First-principles data

Calculations on KInW2O8 [P-3m1] with GGA-PBEsol yield a stiffness matrix element C44 of 11.13 GPa, a highest zone-center phonon frequency of the computed cell of 998.1 cm-1, a VRH Poisson's ratio of 0.282, a vL (polycrystal) of 3.254 km s⁻¹, a S-wave velocity of the polycrystalline material of 1.792 km s⁻¹ and a Debye temperature derived from elastic moduli of 227.2 K.
With r2SCAN meta-GGA, we obtain for OsTlOCl₄ [C2/m] (+2% isotropic strain within the (100) plane) a near-Fermi-level density of states (DOS, window half-width ≈ 0.2 eV) of 0.474 states/eV per atom.
With GGA-PBEsol, we obtain for Sc₂CuO₄ [P4/ncc] (remark: not the ground state) a softest optical mode frequency at q = 0 (negative if unstable) of 130.6 cm-1.
Calculations on TiCoBi [F4̄3m] with PET-OMAD-S (machine-learned potential) yield a G_Hill of 55.09 GPa, an E_VRH of 145.0 GPa, a stiffness matrix element C11 of 239.2 GPa, a stiffness matrix element C12 of 77.58 GPa, a stiffness matrix element C44 of 42.43 GPa and a VRH Poisson's ratio of 0.316.
With GGA-PBEsol, we obtain for BaNi₂Ga₂ [C2/m] a near-Fermi-level density of states (DOS, window half-width ≈ 0.2 eV) of 0.707 states/eV per atom, a direction-averaged Drude plasma frequency of 3.916 eV and an orientation-averaged ρλ product of 13.88 10⁻¹⁶ Ω m².
With GGA-PBEsol, we obtain for Mg₂GeSiN₄ [I4̄] a me* of 0.35 m₀.
With HSE06 hybrid DFT, we obtain for Zr2MoAu [Fm-3m] (+2% biaxial strain in the (001) plane) a near-Fermi-level density of states (DOS, window half-width ≈ 0.2 eV) of 0.738 states/eV per atom, an average Fermi velocity of 4.073 10⁵ m/s, a strain energy of 9.274 meV atom⁻¹ and a direction-averaged in-plane stress σip (positive for tension) of 4.107 GPa.
Calculations on Mo4GaGe [P4/mmm] with r2SCAN meta-GGA yield an electrical resistivity at 300 K of 53.9 μΩ-cm.
With MACE-MPA-0 (machine-learned potential), we obtain for PtRh [R3̄m] a highest zone-center phonon frequency of the computed cell of 210.1 cm-1.
Calculations on VMo [P4/nmm] ((2+2) SL) with r2SCAN meta-GGA yield a mean atomic volume of 14.3 Å³/atom.
With PET-OMat-S (machine-learned potential), we obtain for InGa₂BAs₃P [Cm] a mean atomic volume of 21.7 Å³/atom.
With GAM, we obtain for Hf₂CN [P4/nmm] a near-Fermi-level density of states (DOS, window half-width ≈ 0.2 eV) of 0.191 states/eV per atom.
Calculations on Ca₂CuO₃ [Immm] (+1.5% uniaxial deformation along [001]) with PET-MAD-S 1.6 (machine-learned potential) yield a mean atomic volume of 12.5 Å³/atom. In the lab, unstrained Ca2CuO3 (Immm) shows a volume of 12.56 Å³/atom (diffraction).
With PET-OMAD-S (machine-learned potential), we obtain for Ga₄Bi₃Sb [P4̄3m] a mean atomic volume of 30.9 Å³/atom.
Calculations on BaS2 [Immm] (+3.6% biaxial strain in the (010) plane) with GGA-PBEsol yield a softest optical mode frequency at q = 0 (negative if unstable) of 97.45 cm-1.
With PET-OMAD-S (machine-learned potential), we obtain for TaNbCo₄Al₆ [I4/mmm] (+1% isotropic strain within the (100) plane) a strain energy of 2.343 meV atom⁻¹ and a direction-averaged in-plane stress σip (positive for tension) of 2.836 GPa.